PBEsol run on trigonal Mg2CaAsP (P-3m1, no. 164), superlattice period 2 + 2 finished: V/N = 22.0 Å³ per atom
PET-OMat-S (machine-learned potential) run on monoclinic LuFCl2 (C2/c, no. 15), under 12 GPa finished: V/N = 17.0 Å³ per atom
PBEsol run on rhombohedral GaNi3CuZr (R3m, no. 160) finished: V/N = 12.8 Å³ per atom
r2SCAN run on orthorhombic Pt5PdAg2 (Amm2, no. 38) finished: V/N = 15.7 Å³ per atom
PBEsol run on antifluorite Na2S (Fm-3m, no. 225) finished: V/N = 23.0 Å³ per atom [experiment: volume = 23.39 Å³/atom (diffraction)]
r2SCAN run on chalcopyrite SnZnP2 (I-42d, no. 122), +1.5% uniaxial deformation along [110] finished: V/N = 22.8 Å³ per atom
GFN1-xTB (tight binding) run on CuPt-ordered GaP0.5As0.5 finished: V/N = 23.2 Å³ per atom
r²SCAN+D3(BJ)-ATM+SOC run on Ru2CuAl3 (P3m1) finished: V/N = 13.8 Å³ per atom